(110) cubic Rh$_{3}$Sb$_{4}$Th$_{3}$ surface in No. 220
functional: DFT-r2SCAN
remark: on (110), next to Rh and Th
E$_{ads}$(dissociated CH$_{4}$, adjacent fragments, r2SCAN): 0.43 eV

Ba3W2O9 in R-3c
functional: DFT-r2SCAN
weighted surface energy γ̄ (Wulff shape): 0.49 J/m²
area fraction of the dominant facet family in the Wulff shape: 73 %
ECS flatness: 1.45
elongation of the equilibrium crystal habit: 1
Wadell sphericity of the Wulff polyhedron: 0.87
formation energy of a 5-nanometer particle: -2.855 eV atom⁻¹

orthorhombic Bi$_{2}$MoO$_{6}$ in No. 41
functional: DFT-HSE06
calculated energy gap: 3.51 eV
experiment: Bi2MoO6 (Pca21): band gap = 2.7 eV (approximate value)

rhombohedral N$_{13}$Nb$_{14}$Pt$_{2}$ in No. 160
functional: DFT-r2SCAN
calculated energy gap: 0.00 eV

Na4Pt7Ga6 in Im-3m, (211) surface
functional: RPBE
DFT-RPBE adsorption energy E$_{ads}$ of O: 0.08 eV

cubic magnesia in No. 225
functional: DFT-HSE06
calculated min. direct gap: 6.61 eV
experiment: band gap = 7.83 eV (rock salt)

hexagonal CoRu$_{3}$ in No. 187
functional: DFT-r2SCAN
magnetic moment: 0.41 μB/atom

cubic MgPd$_{4}$ in No. 198
functional: DFT-r2SCAN
compression modulus: 143 GPa